Computed values

Crystal	Space group	System	Method	Incompressibility [GPa]	measured
In2GaAlS6	R3	-	MACE-MPA-0 (machine-learned potential)	80	-
skutterudite iridium triarsenide	-	-	r²SCAN	143	bulk modulus 150 GPa (skutterudite)
HfTiS$_4$	P$\bar{3}$m1, no. 164	-	PBE+D3(BJ)	43	-
TaNbC2	P-6m2	-	SevenNet-0 (machine-learned potential)	239	-
Mg$_3$SSe$_2$	I$\bar{4}$m2, no. 119	-	revPBE+D3(BJ)	52	-
Al2TeSe	P63mc	-	rev-vdW-DF2	27	-
zinc-blende gallium antimonide	-	-	GGA-PBEsol	52	bulk modulus 56.4 GPa
Al2PAs	R3m	on the lattice of Ga2PAs	GGA-PBE	73	-
In$_2$Al$_3$Bi$_5$	R3m, no. 160	-	PET-OMat-S (machine-learned potential)	34	-
TaWMoRu	F$\bar{4}$3m, no. 216	-	MACE-MPA-0 (machine-learned potential)	294	-
InAlO3	Pm-3m	-	GGA-PBEsol	196	-
PtSn	Pm$\bar{3}$m, no. 221	on the lattice of CoSn	r²SCAN	352	-
rock-salt titanium mononitride	Fm$\bar{3}$m, no. 225	-	DFT-LDA	315	bulk modulus 277 GPa
Ta$_3$SiGe$_4$	P$\bar{4}$3m, no. 215	-	PET-MAD-S 1.6 (machine-learned potential)	81	-
YInAlN$_3$	P3m1, no. 156	-	r²SCAN	195	-
HgZnSeTe	R3m, no. 160	-	GGA-PBEsol	48	-
MgCaZnO3	P3m1	-	MACE-MPA-0 (machine-learned potential)	91	-
PbGe$_7$	Pmm2, no. 25	-	PET-MAD-S 1.6 (machine-learned potential)	54	-
Co3RuSi8	Pmmm	-	GFN1-xTB (tight binding)	161	-
SnGe	F-43m	-	DFT-LDA	56	-
BiSb	R3m	-	PBE+D3(BJ)	41	-
Ca$_2$MgH$_4$As$_2$O$_{10}$	P$\bar{1}$, no. 2	-	MACE-MPA-0 (machine-learned potential)	76	-
NbN	Fm-3m	-	DFT-LDA	352	bulk modulus 292 GPa (single crystal, from measured single-crystal elastic constants)
molybdenum phosphide	I4$_1$md, no. 109	-	PET-MAD-S 1.6 (machine-learned potential)	193	MoP (WC-type hexagonal, P-6m2): bulk modulus 213 GPa (powder, 300 K, high-pressure synchrotron XRD)